Formula; Symmetry; System; experiment; Functional; Remark; Result
B2NP; P-4m2; uniaxial ε_[001] = +4.5%, ε⊥ = 0; -; DFT-r2SCAN; -; "⟨dNN⟩ 1.763 angstrom; min. P–1NN distance 1.918 angstrom; longest P bond length in the first coordination shell 1.918 angstrom"
RuIr; P4/mmm; on the lattice of NbIr; -; DFT-PBEsol; -; "⟨dNN⟩ 2.785 angstrom; average Ru-site bond length (12 nearest neighbors) 2.804 angstrom"
C2VZr; R3m; in the unit cell of ZrSiC2; -; DFT-r2SCAN; -; "⟨dNN⟩ 1.976 angstrom; average V-site bond length (4 nearest neighbors) 1.961 angstrom"
NbZrN2; P4/nmm; on the lattice of HfZrN2; -; DFT-r2SCAN; -; "⟨dNN⟩ 2.212 angstrom; average Nb-site bond length (6 nearest neighbors) 2.277 angstrom"
AlB2-type B2V; -; +4.5% [0001]/[11-20] shear strain; -; DFT-PBEsol; -; "⟨dNN⟩ 1.892 angstrom; min. V–1NN distance 2.235 angstrom; longest V bond length in the first coordination shell 2.323 angstrom"
ScAl2N3; P3m1; +3% uniaxial strain along [0001], other dimensions held; -; DFT-PBEsol; -; "⟨dNN⟩ 1.956 angstrom; min. N–1NN distance 1.933 angstrom; longest N bond length in the first coordination shell 2.179 angstrom"
Cs2TeI6; Fm-3m; +2.4% biaxial strain in the (001) plane, other dimensions held; -; DFT-PBEsol; -; "⟨dNN⟩ 3.211 angstrom; min. Te–1NN distance 2.938 angstrom; longest Te bond length in the first coordination shell 2.943 angstrom"
CsCl-type AlIr; -; (001) biaxial strain, ε∥ = -1.5%, ε⊥ = 0; -; DFT-PBEsol; -; "⟨dNN⟩ 2.563 angstrom; min. Ir–1NN distance 2.563 angstrom; longest Ir bond length in the first coordination shell 2.563 angstrom"
CaNi2Si2; I4/mmm; in the unit cell of LaNi2Si2; -; DFT-PBEsol; -; "⟨dNN⟩ 2.483 angstrom; average Ca-site bond length (18 nearest neighbors) 3.187 angstrom"
epsilon-NTi2; -; (001) biaxial strain, ε∥ = +3.6%, ε⊥ = 0; -; DFT-PBEsol; -; "⟨dNN⟩ 2.079 angstrom; min. Ti–1NN distance 2.079 angstrom; longest Ti bond length in the first coordination shell 2.153 angstrom"
Ga3AlP4; I-42m; on the lattice of Ga3AlAs4; -; DFT-PBEsol; -; "⟨dNN⟩ 2.454 angstrom; average P-site bond length (4 nearest neighbors) 2.455 angstrom"
Al2AsGaP2; P3m1; in the unit cell of InAl2P2As; -; DFT-PBEsol; -; "⟨dNN⟩ 2.441 angstrom; average Ga-site bond length (4 nearest neighbors) 2.464 angstrom"
fcc Ag; -; +3% [110]/[001] shear strain; -; DFT-PBEsol; -; "⟨dNN⟩ 2.835 angstrom; min. Ag–1NN distance 2.835 angstrom; longest Ag bond length in the first coordination shell 2.896 angstrom"
Be2MgN2; P-3m1; uniaxial ε_[0001] = +1%, ε⊥ = 0; -; DFT-PBEsol; -; "⟨dNN⟩ 1.859 angstrom; min. Be–1NN distance 1.770 angstrom; longest Be bond length in the first coordination shell 1.807 angstrom"
CaP2Rh2; I4/mmm; in the unit cell of KRh2P2; -; DFT-PBEsol; -; "⟨dNN⟩ 2.553 angstrom; average Ca-site bond length (20 nearest neighbors) 3.614 angstrom"
AlGaNa; P4/nmm; in the unit cell of NaAlSi; -; DFT-PBEsol; -; "⟨dNN⟩ 2.767 angstrom; average Ga-site bond length (4 nearest neighbors) 2.647 angstrom"
ZrHfC2; P4/mmm; on the lattice of ZrTaC2; -; DFT-PBEsol; -; "⟨dNN⟩ 2.263 angstrom; average Hf-site bond length (6 nearest neighbors) 2.272 angstrom"
α-rhombohedral B; -; (10-10) biaxial strain, ε∥ = -2.4%, ε⊥ = 0; -; DFT-PBEsol; -; "⟨dNN⟩ 1.694 angstrom; min. B–1NN distance 1.630 angstrom; longest B bond length in the first coordination shell 1.973 angstrom"
TaMo; Pm-3m; on the lattice of WMo; -; DFT-PBEsol; -; "⟨dNN⟩ 2.720 angstrom; average Ta-site bond length (8 nearest neighbors) 2.720 angstrom"
F2Zn; P42/mnm; in the unit cell of MgF2; -; DFT-PBEsol; -; "⟨dNN⟩ 1.973 angstrom; average Zn-site bond length (6 nearest neighbors) 1.994 angstrom"
AgAl; P3m1; on the lattice of AgIn; -; DFT-PBEsol; -; "⟨dNN⟩ 2.917 angstrom; average Al-site bond length (12 nearest neighbors) 3.072 angstrom"
TaTi2W; F-43m; in the unit cell of TaWMo2; -; DFT-PBEsol; -; "⟨dNN⟩ 2.744 angstrom; average Ti-site bond length (8 nearest neighbors) 2.744 angstrom"
BrNa; Fm-3m; in the unit cell of AgBr; -; DFT-PBEsol; -; "⟨dNN⟩ 2.836 angstrom; average Na-site bond length (6 nearest neighbors) 2.836 angstrom"
SeSiZr; P4/nmm; -; a = 3.624, c = 8.36 Å (diffraction); DFT-PBEsol; doubtful; "⟨dNN⟩ 2.671 angstrom; unit-cell edge length c 8.405 angstrom"